First-principles data

ordered Ga<sub>0.5</sub>Al<sub>0.5</sub>Sb in R3m, +2% biaxial strain in the (0001) plane, other dimensions held; PBEsol; mean distance to the nearest neighbour 2.682 Å; shortest distance from Ga to its first shell of neighbours 2.673 Å; longest distance from Ga to its first shell of neighbours 2.698 Å
Ga<sub>7</sub>Te<sub>10</sub> in R32, at 6 GPa; PET-MAD-S 1.6 (machine-learned potential); volume 27 Å³/atom [expt.: Ga7Te10 (R32) at ambient pressure: volume = 31.10 Å³/atom (diffraction)]
MgTe in Fm-3m, +0.5% biaxial strain in the (001) plane; PBE; energy relative to the unstrained cell 0.428 meV/atom; mean in-plane stress, positive in tension 0.493 GPa
Na<sub>2</sub>YTe<sub>2</sub>F in Cmmm; SevenNet-0 (machine-learned potential) (remark: without LO-TO splitting); highest zone-center phonon 162 cm-1
cubic MoO<sub>3</sub>; PBE; shear modulus (Hill average) 111.3 GPa; Young's modulus (Hill average) 283.6 GPa; elastic constant C11 531.8 GPa; elastic constant C12 47.13 GPa; elastic constant C44 62.13 GPa; Poisson's ratio (Hill average) 0.274
SbAlP2 in R3m; PET-OMat-S (machine-learned potential) (remark: without LO-TO splitting); highest zone-center phonon 464 cm-1
In<sub>2</sub>Te<sub>3</sub>, 2D form; PBE; density of states within about 0.2 eV of the Fermi level 0.379 states/eV per atom
Ga2InAl2N5 in R3m, +2% biaxial strain in the (0001) plane; PBE; calculated band gap 1.6 eV